Calculated properties

## BaAl₂S₄ (barium thioaluminate) in Cccm
diffusion Monte Carlo on cohesion (with LDA's fixed nodes, against r2SCAN) results
correction by diffusion Monte Carlo to the cohesive energy: 0.01 eV per atom

## K₃Bi₂O₂F₅ in I4/mmm
DD-r2SCANH with spin-orbit coupling results
theoretical band gap: 6.23 eV

## K₃NBr₆ in C2/m
DFT-r2SCAN results
density: 2.92 g/cm³
energy above competing phases: 10 meV/atom
cohesive energy: 2.74 eV/atom

## CsKSn₂Bi₂ in P3m1
DFT-HSE06 results
magnetic moment: 0.00 μB/atom

## SiB6 in R-3m
DFT-PBE results
bulk modulus: 176 GPa

## LiPrZnSb₂ in P2₁/m
r2SCAN+rVV10 results
volume: 26.0 Å³/atom

## Rb₂HgS₂ in C2/m
DFT-HSE06 results
theoretical least direct gap: 3.53 eV

## AgPdF₄ in P2₁/c
DFT-r2SCAN results
volume: 13.4 Å³/atom

## YMg₂NbO₆ in R3
DFT-r2SCAN results
density: 4.67 g/cm³
energy above competing phases: 79 meV/atom
cohesive energy: 6.29 eV/atom

## NaHg in P6₃/mmc
DFT-r2SCAN results
volume: 26.7 Å³/atom
measured: NaHg (Cmcm): volume = 25.26 Å³/atom (diffraction)

## TlCoF₆ in I4/m
r2SCAN+U results
volume: 15.7 Å³/atom

## Na₁₅Y₃Cu₂ in P4/mmm
DFT-r2SCAN results
volume: 33.1 Å³/atom

## UNb₂B₆ in P6/mmm
DFT-PBE results
volume: 9.9 Å³/atom

## CrRuCl₆ in P3̄1m
r2SCAN+U results
formation energy: -1.04 eV/atom

## BaBeO2 in Fd-3m
DFT-HSE06 results
theoretical band gap: 3.85 eV

## Y2Co3Al in P3121
DFT-r2SCAN results
density: 6.33 g/cm³
cohesive energy: 4.53 eV/atom
states at Fermi level: 0.705 per eV per atom